Q: What does r²SCAN+rVV10 give for YAl3N4 [Cm]?
A: The energy of formation is -1.49 eV/atom.

Q: What does r²SCAN+rVV10 give for In4Zn5As4Te5 [Imm2, orthorhombic]?
A: The binding energy of a hydrogen-like donor is 6.1 meV and the orbital radius of a hydrogen-like donor is 95.4 Å.

Q: What does DFT (r2SCAN) give for the AlBe4Co (311) surface [F-43m, cubic] (spin polarization neglected) (remark: may be polar)?
A: The surface energy is 2.74 J/m2.

Task: estimate the DFT (r2SCAN) result for CuNi3 [I4/mmm, tetragonal].
Answer: shear modulus 88 GPa and Young's modulus 232 GPa

Q: What does DFT (r2SCAN) give for I-copper tungsten sulfide?
A: The electronic permittivity by r2SCAN is 6.32.

Task: estimate the DFT (r2SCAN) result for TaWCoTl [I4/mmm].
Answer: net moment 0.00 μB/atom

Q: What does r²SCAN, against HSE06's band edges give for fluorine in an interstitial position (F(i)) in WSc2O6 [P42/mnm, tetragonal]?
A: The defect's donor level, below the conduction-band bottom is 2.57 eV, the defect's acceptor level, above the valence-band top is 1.36 eV and the defect's deepest level, from the nearer band edge is 1.36 eV.

Q: What does DFT (r2SCAN) give for layered lithium chromium oxide [R-3m, rhombohedral]?
A: The volume is 8.7 Å³/atom.
Experiment gives it a volume of 8.76 Å³/atom (diffraction).